| Compound | Symmetry | System | Functional | Remark | Result | measured |
|---|---|---|---|---|---|---|
| ordered Cs0.5Rb0.5I | R-3m, rhombohedral | neutral rubidium vacancy, supercell of 28 atoms | PBE | - | largest single-site spin moment (m_max) 0.054 μB | - |
| VCrBr6 | - | sheet | PBEsol | - | largest single-site spin moment (m_max) 2.922 μB | - |
| NiO (nickel oxide) | R-3m, rhombohedral | - | PBEsol | - | largest single-site spin moment (m_max) 1.261 μB | ordered moment = 1.8 μB (NaCl type, rhombohedrally distorted, for Ni) |
| Ti5CoIn2N2 | I4/mmm | - | HSE06 | not the ground state | largest single-site spin moment (m_max) 1.559 μB | - |
| Mg2CdZn2CuO6 | Cm, monoclinic | - | PBE | - | largest single-site spin moment (m_max) 0.583 μB; mixing energy relative to Mg2CdZn3O6 and Mg2CdCu3O6 in the Cm structure 12.34 meV/atom | - |
| FePS3 (iron phosphorus trisulfide) | - | sheet | LAK | - | largest single-site spin moment (m_max) 3.514 μB | - |
| NaCrSe2 | R-3m, rhombohedral | - | AM05 | - | largest single-site spin moment (m_max) 3.045 μB | ordered moment = 2.3 μB (for Cr, neutron diffraction) |
| MgCr2O4 (magnesium chromite) | I41/amd, tetragonal | - | PBEsol | - | largest single-site spin moment (m_max) 2.312 μB | ordered moment = 2.08 μB (for Cr, neutron diffraction) |